First-principles data

Formula, Space group, Case, Theory, Remark, Theoretical bandgap [eV], experimental value
Tl2Hg3S4, C2/c, after r2SCAN+rVV10 structural relaxation, CAM-B3LYP, -, 4.93, optical gap = 2.05 eV (at an unstated temperature)
2D layered perovskite caesium antimony iodide, -, after r2SCAN+rVV10 structural relaxation, DD-RSH-CAM with spin-orbit coupling, -, 2.15, "band gap = 1.95 eV (layered polymorph, powder, UV-vis reflectance)"
half-Heusler titanium nickel stannide, -, -, BEEF-vdW, -, 0.45, -
InSb2Se4Br, C2/m, after r2SCAN+rVV10 structural relaxation, LC-ωPBE, -, 5.61, band gap = 1.35 eV (UV-vis diffuse reflectance)
defect chalcopyrite mercury selenogallate, -, after r2SCAN+rVV10 structural relaxation, QSGW with the vertex, -, 2.26, band gap = 1.95 eV
caesium tin iodide, Pnma, after r2SCAN+rVV10 structural relaxation, "G0W0 from r2SCAN, plus r2SCAN's shift by spin-orbit coupling", it relaxed far from the starting structure, 1.22, -
sillenite Bi12TiO20, -, -, r2SCAN0, -, 4.63, "band gap = 3.1 eV (sillenite, single crystal)"
SmBiW2O9, Pnma, -, vdW-DF-cx, 4f levels left out, 2.84, -